Computed values

crystal	space group	theory	remark	result	experiment
FeSi-type AlPt	-	vdW-DF3-opt2	-	formation energy -1.05 eV atom⁻¹	formation enthalpy = -47.95 kcal/mol (298 K)
Heusler SnVNi2	Fm-3m	BLYP	in its own antiferromagnetic order	net magnetic moment μ 0.00 μB/atom	-
trigonal Nb4Sr5O15	P-3c1	r2SCAN+D3	-	low-frequency dielectric constant 55.0	static permittivity = 45.2 (powder, microwave dielectric resonator)
TiNiSb	F-43m	BLYP	-	spin contribution to the Ti magnetic moment 0.00 μB	-
orthorhombic CuGeO3	-	HSE06	-	calculated smallest direct gap 4.18 eV	CuGeO3 (dehydrated dioptase type, R-3): band gap = 3.47 eV (powder, 300 K, UV-VIS reflectance)
Ta3N5	Cmcm	MS2	-	average volume per atom 12.7 Å³ per atom	volume = 12.73 Å³/atom (diffraction)
cubic GdAs	Fm-3m	r2SCAN+D3	-	formation energy -1.77 eV atom⁻¹	formation enthalpy = -74.4 kcal/mol (NaCl structure)
orthorhombic ScPrO3	Pnma	PBE	-	clamped-ion dielectric permittivity ε(∞) 4.93	-
LaIr3	R-3m	vdW-DF2	-	length of lattice vector a 5.571 Å; c lattice constant 27.511 Å	a = 5.32, c = 26.34 Å (rhombohedral PuNi3 type, hexagonal setting, diffraction)
pyrochlore Ti2Y2O7	-	r2SCAN+rVV10	-	calculated band gap Eg 3.30 eV	-
orthorhombic CrB	Cmcm	BLYP	-	formation energy -0.39 eV atom⁻¹	formation enthalpy = -75.31 kJ/mol (298 K)
CeRu4Sb12	Im-3	B3LYP	in its own antiferromagnetic order	net magnetic moment μ 0.00 μB/atom	-
cubic double perovskite TaYbBa2O6	-	r2SCAN+D3	-	average volume per atom 14.7 Å³ per atom	volume = 14.77 Å³/atom (diffraction)
O'3-NaNiO2	C2/m	r2SCAN	-	calculated smallest direct gap 0.64 eV	-
monoclinic HfO2	P21/c	revPBE	-	average volume per atom 12.0 Å³ per atom	volume = 11.53 Å³/atom (diffraction)
cubic AlTaNi2	Fm-3m	vdW-DF-cx	-	average volume per atom 13.0 Å³ per atom	-